First-principles data

## ordered PbSi0.6Ge0.4 (#8)
DFT-PBEsol results
mean atomic volume: 30 Å3/atom

## Fe2Co2Pd3 (R3m)
DFT-PBEsol results
mean atomic volume: 13 Å3/atom

## MgZn3Hg2Te6 (#5), +1.6% isotropic strain within the (001) plane
DFT-r2SCAN results
mean atomic volume: 32 Å3/atom

## CrRh2 (#62)
MACE-MPA-0 (machine-learned potential) results
mean atomic volume: 13 Å3/atom

## Cu8Pb (#139)
DFT-r2SCAN results
mean atomic volume: 13 Å3/atom

## Sr2Pt6Si (#12), -1.5% strain applied along the [100] axis
DFT-r2SCAN results
mean atomic volume: 19 Å3/atom

## Pt7Al (#225), 4 GPa
DFT-r2SCAN results
mean atomic volume: 15 Å3/atom

## Al3B3N3SbP2 (P31m), +0.75% biaxial strain in the (0001) plane
DFT-r2SCAN results
mean atomic volume: 12 Å3/atom

## MnRhCoAl (#216)
OFR2 results
mean atomic volume: 12 Å3/atom

## TaVSSe3 (P3m1)
rev-vdW-DF2 results
mean atomic volume: 20 Å3/atom

## FeRu3 (#139)
DFT-PBEsol results
remark: not the ground state
mean atomic volume: 13 Å3/atom

## CuNb2Sb3 (#115)
optB88-vdW results
mean atomic volume: 21 Å3/atom

## MgPtF6 (P-31c)
DFT-r2SCAN results
mean atomic volume: 12 Å3/atom

## Tl2NbO3F (#107)
SevenNet-0 (machine-learned potential) results
mean atomic volume: 18 Å3/atom

## MoN (P63/mmc)
DFT-r2SCAN results
mean atomic volume: 10 Å3/atom
measured: MoN (P63mc): volume 10.01 Å³/atom (diffraction)

## Ag5Tl3 (C2/m)
HISS results
remark: doubtful: the cells may differ in a second way, such as a distortion that only some of them made, so their differences needn't come from the stated change
mean atomic volume: 21 Å3/atom

## CrCu5P (P4/mmm)
MACE-MPA-0 (machine-learned potential) results
remark: not the ground state
mean atomic volume: 13 Å3/atom

## NaHCl2 (#58), +4.5% strain applied along the [010] axis
DFT-HSE06 results
mean atomic volume: 22 Å3/atom

## C18H12AuS12 (#2)
r2SCAN+D3(BJ) results
mean atomic volume: 13 Å3/atom
measured: volume 12.71 Å³/atom (9 K, diffraction)

## lutetium polonide (#194)
PET-MAD-S 1.6 (machine-learned potential) results
mean atomic volume: 30 Å3/atom
measured: LuPo (Fm-3m): volume 29.20 Å³/atom (diffraction)

## NpSbTe (#129)
DFT-r2SCAN results
mean atomic volume: 29 Å3/atom

## TiCo6Si5 (#65), 6 GPa
DFT-PBEsol results
mean atomic volume: 10 Å3/atom

## V5Ga4 (#139)
MACE-MPA-0 (machine-learned potential) results
mean atomic volume: 14 Å3/atom

## Fe2Al3Sn (#227)
HISS results
mean atomic volume: 14 Å3/atom

## Mg6S5Se (#12)
MACE-MPA-0 (machine-learned potential) results
mean atomic volume: 18 Å3/atom

## α-gallium(III) oxide (#167)
DFT-r2SCAN results
mean atomic volume: 10 Å3/atom
measured: Ga2O3 (C2/m): volume 10.44 Å³/atom (273 K, diffraction)

## WNi2 (#63)
DFT-r2SCAN results
mean atomic volume: 12 Å3/atom

## BaCoF6 (#166)
r2SCAN+rVV10 results
mean atomic volume: 14 Å3/atom

## BaBiO3 (Pm-3m), at 16 GPa
LAK results
mean atomic volume: 15 Å3/atom
measured: BaBiO3 (C2/m) at ambient pressure: volume 16.51 Å³/atom (diffraction)

## AgCo2GaTe4 (#121)
DFT-r2SCAN results
remark: not the ground state; doubtful
mean atomic volume: 26 Å3/atom

## scandium sesquisulfide (#70), 1 GPa
PET-OMat-S (machine-learned potential) results
mean atomic volume: 21 Å3/atom

## WVO4 (#109), -1.5% strain applied along the [100] axis
MACE-MPA-0 (machine-learned potential) results
mean atomic volume: 11 Å3/atom